{"formula": "GaAl5Sb3As3", "sg": "P3m1", "xc": "r2SCAN", "atomic volume [Å^3/atom]": 26.1}
{"formula": "MgBiO3", "sg": "R-3", "case": "+2% biaxial strain in the (10-10) plane, other dimensions held", "xc": "HSE06", "nearest-neighbor distance averaged over all atoms [Å]": 2.103, "minimum first-shell distance around Bi [Å]": 2.127, "longest Bi–X distance (X = first-shell neighbor) [Å]": 2.378}
{"formula": "AlB2-type TiB2", "sg": "P6/mmm", "case": "-2.25% uniaxial strain along [11-20]", "xc": "r2SCAN", "lattice parameter c [Å]": 3.237, "density [g cm⁻³]": 4.594, "nearest-neighbor distance averaged over all atoms [Å]": 1.933, "minimum first-shell distance around Ti [Å]": 2.359, "longest Ti–X distance (X = first-shell neighbor) [Å]": 2.385, "mean lateral strain ε_lat [%]": 0.322, "experimental value": "unstrained TiB2 (AlB2 type, P6/mmm): a = 3.03, c = 3.21 Å; unstrained TiB2 (P6/mmm): density = 4.5 g/cm³ (pore-free)"}
{"formula": "InAl5As3Sb3", "sg": "P3m1", "case": "-0.5% biaxial strain in the (11-20) plane", "xc": "PBEsol", "atomic volume [Å^3/atom]": 26.6}
{"formula": "Co2AgGa2", "sg": "P-3m1", "xc": "LDA", "atomic volume [Å^3/atom]": 13.7}
{"formula": "Zr3NiO", "sg": "Cmcm", "case": "-1% biaxial strain in the (001) plane", "xc": "PBEsol+DMFT", "theoretical band gap [eV]": 0.00}
{"formula": "GeSi2", "sg": "I41/amd", "case": "-2% uniaxial strain along [100]", "xc": "r2SCAN", "E(ε) − E(0) [meV/atom]": 4.534, "uniaxial stress (tension positive) [GPa]": -3.453}
{"formula": "Mg2Cd4Se5Te", "sg": "P3m1", "xc": "r2SCAN", "softest optical mode frequency at q = 0 (negative if unstable) [1/cm]": 21.13}
{"formula": "Hg4Se3S", "sg": "Amm2", "case": "-3% uniaxial strain along [010]", "xc": "Stillinger-Weber (force field)", "E(ε) − E(0) [meV/atom]": 4.276, "uniaxial stress (tension positive) [GPa]": -1.577}
{"formula": "LiK2AgO2", "sg": "I4/mmm", "xc": "HSE06", "atomic volume [Å^3/atom]": 19.9}
{"formula": "Mg2Pd2Zn", "sg": "Immm", "xc": "HSE06", "D(E) averaged from about 0.2 eV below to about 0.2 eV above EF [states/eV per atom]": 0.258, "Voigt–Reuss–Hill shear modulus [GPa]": 29.91, "VRH-averaged elastic modulus E [GPa]": 80.45, "ν_VRH": 0.345, "longitudinal wave velocity of the polycrystalline aggregate [km/s]": 4.481, "polycrystalline shear wave velocity [km/s]": 2.182}
{"formula": "CoPdPt2N", "sg": "P4/mmm", "case": "on the lattice of CoPdNi2N", "xc": "r2SCAN", "D(E) averaged from about 0.2 eV below to about 0.2 eV above EF [states/eV per atom]": 0.663, "near-EF spin polarization [%]": -21.72, "maximum spin magnetic moment on a single atom [Bohr magnetons]": 1.728}
{"formula": "antiperovskite Ca3NBi", "sg": "Pm-3m", "case": "at 0.5 GPa", "xc": "PBEsol", "softest optical mode frequency at q = 0 (negative if unstable) [1/cm]": 98.51, "average lattice thermal conductivity at room temperature [W/(m K)]": 5.076, "isotropic average of the lattice thermal conductivity tensor at room temperature in the absence of isotopic disorder [W/(m K)]": 5.141}
{"formula": "MoWIrCu", "sg": "F222", "xc": "optB88-vdW", "theoretical band gap [eV]": 0.00}
{"formula": "Al2PAs", "sg": "R3m", "xc": "r2SCAN", "atomic volume [Å^3/atom]": 21.6}
{"formula": "La2FeAlO6", "sg": "I4/m", "case": "+3% biaxial strain in the (001) plane, other dimensions held", "xc": "HSE06", "remark": "not the ground state", "average in-plane stress (σxx + σyy)/2 (tensile > 0) [GPa]": 10.64}
{"formula": "InAlP2", "sg": "P3m1", "case": "-1.5% biaxial strain in the (0001) plane", "xc": "LDA", "E(ε) − E(0) [meV/atom]": 5.708, "average in-plane stress (σxx + σyy)/2 (tensile > 0) [GPa]": -2.653}
{"formula": "EuAgSeF", "sg": "P4/nmm", "xc": "SevenNet-0 (machine-learned potential)", "remark": "without LO-TO splitting", "ω_max(Γ) [1/cm]": 260}
{"formula": "Al5PAs2Sb2", "sg": "Imm2", "xc": "PBEsol", "softest optical mode frequency at q = 0 (negative if unstable) [1/cm]": 53.82}
{"formula": "In4PSb3", "sg": "R3m", "xc": "r2SCAN", "D(E) averaged from about 0.2 eV below to about 0.2 eV above EF [states/eV per atom]": 0.037}
{"formula": "Sn2Se", "sg": "P63/mmc", "xc": "vdW-DF3-opt1", "atomic volume [Å^3/atom]": 26.2}
{"formula": "LiVN2", "sg": "I-42d", "xc": "r2SCAN", "electron band mass [mₑ]": 0.63}
{"formula": "Ca3La3Rh3PdPt2", "sg": "C2", "xc": "PBEsol", "remark": "doubtful: it relaxed to a cell whose proportions differ from the given one's by over 8%", "atomic volume [Å^3/atom]": 22.5}
{"formula": "Sn4Se5S3", "sg": "Cm", "xc": "PBEsol", "remark": "doubtful: the gap is so narrow that the bands may be inverted", "orientationally averaged effective hole mass (harmonic average) [mₑ]": 0.611}
{"formula": "Sc3C2", "sg": "R-3m", "case": "on the lattice of Sc3N2", "xc": "PBEsol", "remark": "without LO-TO splitting", "ω_max(Γ) [1/cm]": 649}
{"formula": "WAlSe4", "sg": "C2/m", "xc": "PBEsol", "softest optical mode frequency at q = 0 (negative if unstable) [1/cm]": 54.57}
{"formula": "Y4Ru3In", "sg": "P4/mmm", "xc": "r2SCAN", "atomic volume [Å^3/atom]": 21.2}
{"formula": "L10 AuCu", "sg": "P4/mmm", "xc": "PET-OMAD-S (machine-learned potential)", "atomic volume [Å^3/atom]": 14.2, "experimental value": "volume = 14.39 Å³/atom (diffraction)"}
{"formula": "In2AlP2As", "sg": "P3m1", "xc": "HSE06", "theoretical band gap [eV]": 1.82}
{"formula": "Sc2PdAu3", "sg": "P4mm", "xc": "HSE06", "D(E) averaged from about 0.2 eV below to about 0.2 eV above EF [states/eV per atom]": 0.387}
{"formula": "MnBeGeSiAs4", "sg": "I-4", "xc": "r2SCAN", "remark": "without LO-TO splitting", "ω_max(Γ) [1/cm]": 480}
{"formula": "PtSSe", "sg": "C2/m", "case": "-1.2% biaxial strain in the (100) plane", "xc": "r2SCAN+D3(BJ)", "remark": "without LO-TO splitting", "ω_max(Γ) [1/cm]": 342}